Compound	Symmetry	Case	Theory	Remark	Result	expt.
CaMgCu2Al2	#164	-	HSE06 hybrid DFT	-	theoretical band gap 0.00 eV	-
ZrAu5Ag2	#139	-	GGA-PBEsol	-	formation energy -0.25 eV per atom	-
BaPd2Sb2	#139	+2.4% [100] uniaxial strain	PET-MAD-S 1.6 (machine-learned potential)	-	energy relative to the unstrained cell 3.988 meV/atom; uniaxial stress, positive in tension 2.079 GPa	-
C2H6Br5SeTa	#36	(100) biaxial strain, ε = -0.8%	DD-r2SCANH	-	theoretical band gap 3.94 eV	-
V2Au	#12	(100) biaxial strain, ε = +0.5%	mBEEF	-	theoretical band gap 0.00 eV	-
C4H12Cl2CoN20	P4nc	at 16 GPa	TASK	doubtful	electron effective mass 8.61 electron masses	-
ZrTiNi2Si2	R3m	-	OFR2	-	formation energy -0.82 eV per atom	-
Pb2SnS3	I4/mmm	-	r2SCAN meta-GGA	-	volume 26.0 Å³ per atom	-
chalcopyrite silver aluminum diselenide	#122	-	GGA-PBEsol	-	lattice constant a 5.908 Å; lattice constant c 11.04 Å; density 5.049 g/cm³; mean distance to the nearest neighbour 2.455 Å	a = 5.968 Å, density = 5.07 g/cm³ (chalcopyrite, X-ray)
Ba2ZrGeO6	#123	ordered P4/mmm structure with 67% unlike-atom pairs	HSE12	-	theoretical band gap 5.04 eV	-
FePtF6	P-31c	-	MACE-MPA-0 (machine-learned potential)	-	volume 13.3 Å³ per atom	-
TiPtNi2Al4	#160	-	EAM (force field)	-	lowest optical phonon at the zone centre (negative if imaginary) 40.45 cm⁻¹	-
Ba2UMnS6	Fm-3m	+0.5% uniaxial strain along [110]	r2SCAN meta-GGA	-	volume 25.1 Å³ per atom	-
RuPt3GeSi3	R3	-	MACE-MPA-0 (machine-learned potential)	-	bulk modulus 170 GPa	-
Ti2VMoS8	#25	-	rev-vdW-DF2	-	volume 18.1 Å³ per atom	-
HfZr2S3Se3	#146	-1.5% [11-20] uniaxial strain	sX-LDA	-	theoretical band gap 0.85 eV	-